tetragonal MgCd₂ZnSe₄ [P4̄2m, no. 111] / mBJ / calculated band gap: 2.5 eV
orthorhombic Nb₆MoW₃ [Amm2, no. 38] / hybrid DFT (HSE06) / calculated band gap: 0.0 eV
SrTlGaP2 [C2/m] / r2SCAN50+SOC (remark: doubtful) / calculated band gap: 2.2 eV
monoclinic LaAs₂P [Pm, no. 6] / WC / calculated band gap: 0.0 eV
rhombohedral La₂AgAu [R3̄m, no. 166] / DFT (r2SCAN) / calculated band gap: 0.0 eV
tetragonal Ge₃C [P4̄m2, no. 115] / hybrid DFT (HSE06) / calculated band gap: 0.0 eV
SrZnSi [P63/mmc] / HSE12s / calculated band gap: 0.0 eV
tetragonal Zn₂STe [P4̄m2, no. 115], +0.8% uniaxial strain along [001] / hybrid DFT (HSE06) / calculated band gap: 1.9 eV; vs observed: unstrained ZnS0.5Te0.5 (alloy): band gap = 2.36 eV
trigonal indium(II) telluride [P3̄m1, no. 164] / HSE06+D3 / calculated band gap: 0.8 eV; vs observed: InTe (I4/mcm): band gap = 0.22 eV (polycrystal, optical absorption)
MgAs4O8 [P-1] / hybrid DFT (HSE06) (remark: doubtful: it relaxed to a cell whose proportions differ from the given one's by over 8%) / calculated band gap: 2.7 eV
hexagonal Ni₃In₂Ge [P6/mmm, no. 191], on the lattice of Ni3In2Sn / DFT (LDA) / calculated band gap: 0.0 eV
Mo3S3Se2Te [P3m1] / HSE03 / calculated band gap: 0.0 eV
tetragonal Ru₄GeSi [P4/mmm, no. 123] / hybrid DFT (HSE06) / calculated band gap: 0.0 eV
KTlSeS [Ima2] / DD-r2SCANH / calculated band gap: 2.5 eV
cubic MgZn₃S₄ [P4̄3m, no. 215], -4.5% biaxial strain in the (001) plane / hybrid DFT (HSE06) / calculated band gap: 3.6 eV; vs observed: Zn0.75Mg0.25S (alloy, P63mc): band gap = 3.95 eV (film, 300 K, optical transmission)
elpasolite Cs₂KCuF₆, -2.4% biaxial strain in the (111) plane, other dimensions held / HSE12 / calculated band gap: 5.1 eV
wurtzite GaN [P63mc], +4.5% shear strain between [0001] and [1-100] / WC / calculated band gap: 1.8 eV; vs observed: unstrained GaN (wurtzite, P63mc): band gap = 3.42 eV
rhombohedral thallium(I) hexafluoroarsenate [R3̄m, no. 166], on the lattice of TlSbF6 / hybrid DFT (HSE06) / calculated band gap: 6.5 eV
monoclinic YIn₂GaN₄ [Pm, no. 6] / GW (G0W0@PBEsol) / calculated band gap: 1.4 eV
tetragonal GaAl₃N₄ [I4̄2m, no. 121] / DFT (LDA) / calculated band gap: 3.4 eV; vs observed: Al0.75Ga0.25N (alloy, wurtzite, P63mc): band gap = 5.25 eV (film, 300 K, deep-UV photoluminescence)
tetragonal Sr₂SbH [P4/nmm, no. 129], on the lattice of Ca2SbH / WC / calculated band gap: 0.7 eV
tetragonal Li₄OI₂ [I4/mmm, no. 139], on the lattice of Li4OBr2 / DD-r2SCANH / calculated band gap: 6.5 eV
orthorhombic CaAlGaSe₄ [Ama2, no. 40] / DFT (r2SCAN) / calculated band gap: 2.7 eV
cubic RhSn [P2₁3, no. 198] / r2SCAN+rVV10 / calculated band gap: 0.0 eV